Calculated properties

At the PBEsol+DMFT at 600 K with no U on the anions, paramagnetic, at long wavelengths level, farringtonite-type Co3(PO4)2 in P21/c shows a long-wave refractive index by DMFT of 1.70.
According to r2SCAN+DMFT at 600 K with no U on the anions, paramagnetic, at long wavelengths, triclinic Ni1 O10 S2 V2 in P$\bar{1}$, #2 has a long-wave refractive index by DMFT of 2.28.
At the PBEsol+DMFT at 600 K with no U on the anions, paramagnetic, at long wavelengths level, cubic Mn2 O12 S3 Tl2 in P2$_1$3, #198 shows a long-wave refractive index by DMFT of 1.852. As measured, it has a refractive index of 1.722 (powder, at 589 nm, grain immersion).
At the PBEsol+DMFT at 600 K with no U on the anions, paramagnetic, at long wavelengths level, monoclinic Mn2 O8 Sn3 in C2/m, #12 shows a long-wave refractive index by DMFT of 2.04.
At the PBEsol+DMFT at 600 K with no U on the anions, paramagnetic, at long wavelengths level, orthorhombic FeO (ferrous oxide) in Immm, #71 shows a long-wave refractive index by DMFT of 2.069. As measured, FeO (wüstite, Fm-3m) has a refractive index of 2.32 (at 589 nm).
At the r2SCAN+DMFT at 600 K with no U on the anions, paramagnetic, at long wavelengths level, rhombohedral Ca1 Mn1 Se2 in R$\bar{3}$m, #166 shows a long-wave refractive index by DMFT of 2.39.
At the PBEsol+DMFT at 600 K with no U on the anions, paramagnetic, at long wavelengths level, FeTi2O5 in Cmcm shows a long-wave refractive index by DMFT of 2.468.
According to PBEsol+DMFT at 600 K with no U on the anions, paramagnetic, at long wavelengths, trigonal Mn1 O6 Pt1 S1 in P$\bar{3}$1c, #163 has a long-wave refractive index by DMFT of 2.46.
According to r2SCAN+DMFT at 600 K with no U on the anions, paramagnetic, at long wavelengths, tetragonal Cr1 O5 P1 in P4/n, #85 has a long-wave refractive index by DMFT of 2.29.
According to r2SCAN+DMFT at 600 K with a U on the anions, paramagnetic, at long wavelengths, hexagonal Ba3 Mg1 O9 Ru2 in P6$_3$/mmc, #194 (double counting: following, bands: r2scan, kelvin: 600, wavelength: 633) has a long-wave refractive index by DMFT of 2.40.
At the PBEsol+DMFT at 600 K with no U on the anions, paramagnetic, at long wavelengths level, trigonal As2 Co2 O8 Sr1 in P$\bar{3}$, #147 shows a long-wave refractive index by DMFT of 1.761.
According to r2SCAN+DMFT at 600 K with no U on the anions, paramagnetic, at long wavelengths, monoclinic O6 Sc1 V2 in Cm, #8 has a long-wave refractive index by DMFT of 2.289.